Computed values

Task: estimate the r²SCAN result for CoNi3GeSi3 (Pm) (+1% biaxial strain in the (010) plane).
Answer: volume 12.2 Å³ per atom

Task: estimate the MACE-MPA-0+D3(BJ) (machine-learned potential) result for ZrTi5N4O6 (Cm) (-1% biaxial strain in the (001) plane).
Answer: volume 11.8 Å³ per atom

Q: What does PET-OMAD-S+D3(BJ) (machine-learned potential) give for Ba2HfZrO6 (Fm-3m, No. 225) (uniaxially strained by +1.5% along [110])?
A: The volume is 14.3 Å³ per atom.

Task: estimate the PW91 result for lonsdaleite (C) (P63/mmc, No. 194).
Answer: volume 5.7 Å³ per atom
Experimentally, it has a volume of 5.66 Å³/atom (diffraction).